Computed values

AlB<sub>2</sub>N<sub>2</sub>P (No. 156) was studied in DFT (PBE) (remark: doubtful: the gap is so narrow that the bands may be crossed or inverted), where its computed smallest direct gap equals 1.483 eV.
AlBP<sub>2</sub> (No. 160) (uniaxially strained by -2% along [11-20]) was studied in DFT (PBEsol) (remark: doubtful: the gap is so narrow that the bands may be crossed or inverted), where its computed smallest direct gap equals 1.339 eV.
monteponite (CdO) (4 GPa) was studied in DFT (r2SCAN) (remark: doubtful: the gap is so narrow that the bands may be crossed or inverted), where its computed smallest direct gap equals 1.489 eV. In the lab, CdO (rocksalt, Fm-3m) at ambient pressure shows a smallest direct gap of 2.3 eV (optical band gap).
β-Mg<sub>2</sub>Si (-0.75% equibiaxial strain in (001)) was studied in DFT-LDA (remark: doubtful: the gap is so narrow that the bands may be crossed or inverted), where its computed smallest direct gap equals 2.052 eV. Experimentally, unstrained Mg2Si (Fm-3m) has a smallest direct gap of 2.17 eV (roughly, at 77 K, by reflectivity).
HfSiC<sub>2</sub> (No. 115) (ε<sub>biax</sub> = +2% in the (001) plane, all other strains zero) was studied in hybrid DFT (HSE06), where its computed smallest direct gap equals 0.712 eV.
Within DFT (PBE), ordered In<sub>0.5</sub>Al<sub>0.5</sub>P (No. 115) is found to have a computed smallest direct gap of 1.579 eV. When In0.5Al0.5P (zincblende random alloy, F-43m) is measured, the smallest direct gap is 2.6 eV (film, low-temperature optical absorption).
Within GW (G0W0 from PBEsol), InBN<sub>2</sub> (No. 115) (-0.5% equibiaxial strain in (001)) is found to have a computed smallest direct gap of 1.654 eV.
Within PBE0, antifluorite Li<sub>2</sub>Se (-1% equibiaxial strain in (111)) is found to have a computed smallest direct gap of 5.200 eV.